Simulation summary

- tetragonal ScTi₃Zn₄ (space group #123): DFT (r2SCAN) magnetic moment 0.00 μB/atom
- hexagonal La₆PdAl₂ (space group #189): DFT (r2SCAN) magnetic moment 0.00 μB/atom
- monoclinic FeIrSe₄ (space group #14): DFT (r2SCAN) magnetic moment 0.00 μB/atom
- rhombohedral YHf₂Ni₉ (space group #166): DFT (r2SCAN) magnetic moment 0.05 μB/atom
- monoclinic ZrVO₄ (space group #13): r²SCAN+U magnetic moment 0.00 μB/atom
- KMnSn2Cl8 (space group P-1): r²SCAN+U+rVV10 magnetic moment 0.33 μB/atom
- CoCl2·2H2O (space group C2/m): r²SCAN+U+rVV10 magnetic moment 0.00 μB/atom [experiment: saturation moment per atom = 0.3333 μB (in a saturating field, 4 K, magnetization)]
- VPd4Ag (space group Pmmm): DFT (r2SCAN) magnetic moment 0.00 μB/atom
- Ti5CoNi4 (space group P4/mmm): DFT (r2SCAN) magnetic moment 0.11 μB/atom
- tetragonal Co₂In₂O₇ (space group #141): r²SCAN+U magnetic moment 0.00 μB/atom
- rhombohedral CoRh₂Pd (space group #160): DFT (r2SCAN) magnetic moment 0.00 μB/atom
- tetragonal BaYCoMnO₅ (space group #99): r²SCAN+U magnetic moment 0.17 μB/atom
- ZrGeMoO6 (space group P42nm): r²SCAN+U magnetic moment 0.00 μB/atom
- tetragonal Ti₁₀CoSb₅ (space group #97): DFT (r2SCAN) magnetic moment 0.00 μB/atom
- monoclinic CsTiW₂O₈ (space group #12): r²SCAN+U magnetic moment 0.00 μB/atom
- tetragonal Ni₄Rh₄Cu (space group #139): DFT (r2SCAN) magnetic moment 0.79 μB/atom